ordered Si0.5Sn0.5 in I-4m2, #119
functional: PET-OMat-S (machine-learned potential)
formation energy from the elements: 0.39 eV/atom

NbTaK2O6 in P4/mmm, #123
functional: PBE
remark: doubtful
electron effective mass: 0.41 m_0

ordered InSb0.5As0.5 in P1, #1
functional: PET-OMat-S (machine-learned potential)
ΔE vs. Cm order: 0.847 meV atom⁻¹

As2Sb2S3Se3 in R3m, at 1 GPa
functional: PET-OMat-S+D3(BJ) (machine-learned potential)
volume: 22.8 Å^3/atom

TiMg2GeO6 in R3, #146, uniaxially strained by +1.6% along [0001]
functional: rigid-ion Morse (force field)
strain energy: 2.033 meV atom⁻¹
uniaxial tensile stress (negative in compression): 3.970 GPa

Sn7Ni2La3 in Cmmm, #65
functional: PBE
magnetization M: 0.00 μB per atom

nitrate of potash in R3m, #160, under uniaxial strain of +3% in the [1-100] direction, other dimensions fixed
functional: GLLB-SC
theoretical direct band gap: 5.527 eV

double perovskite Ba2FeMoO6 in Fm-3m
functional: HSE06
remark: doubtful
magnetization M: 0.40 μB per atom
observed: saturation moment per atom 0.37 μB (polycrystal, 8 K, SQUID magnetometry)

BiNbBaNaO6 in F-43m, #216, 4 GPa
functional: PBE
volume: 14.8 Å^3/atom

In4Al2Sb2PN3 in Pm
functional: LDA
theoretical VBM–CBM gap: 0.00 eV

Os4KCsO12 in I-4m2, #119
functional: r2SCAN
D(E) averaged from about 0.4 eV below to about 0.4 eV above EF: 0.516 states/eV per atom

tetragonal lead titanium oxide in P4mm, #99, uniaxially strained by +1.2% along [001]
functional: HSE06
theoretical VBM–CBM gap: 3.26 eV